Computed values

DFT (PBEsol) run on β-tellurium(VI) oxide finished: lowest zone-center optical phonon frequency (negative if imaginary) = 197.7 cm⁻¹, average high-frequency dielectric constant = 5.298, orientationally averaged refractive index in the long-wavelength limit = 2.302
DFT (r2SCAN) run on B2 LiPd, +2% biaxial (001) strain at constant perpendicular cell length finished: lowest zone-center optical phonon frequency (negative if imaginary) = 355.6 cm⁻¹
DFT (PBE) run on tin(IV) oxide in #20 finished: lowest zone-center optical phonon frequency (negative if imaginary) = -64.41 cm⁻¹, average high-frequency dielectric constant = 3.010, orientationally averaged refractive index in the long-wavelength limit = 1.735; vs experiment: SnO2 (P42/mnm): electronic permittivity = 4.05 (average over crystal directions); SnO2 (cassiterite, P42/mnm): refractive index = 1.9968 (at 589 nm, anisotropic crystal)
SevenNet-l3i5 (machine-learned potential) run on Na2O3S3Sb2 in #146 finished: lowest zone-center optical phonon frequency (negative if imaginary) = -286.0 cm⁻¹
SevenNet-0 (machine-learned potential) run on CCrNV in #160 finished: lowest zone-center optical phonon frequency (negative if imaginary) = -189.7 cm⁻¹
PET-OMat-S (machine-learned potential) run on GeSi3 in #160, (0001)-plane biaxial strain: -1% finished: lowest zone-center optical phonon frequency (negative if imaginary) = 95.62 cm⁻¹
GFN1-xTB (tight binding) run on GeSi5 in #119, 1 GPa finished: lowest zone-center optical phonon frequency (negative if imaginary) = 93.96 cm⁻¹
PET-OMAD-S (machine-learned potential) run on copper antimony ditelluride in #160 finished: lowest zone-center optical phonon frequency (negative if imaginary) = 18.49 cm⁻¹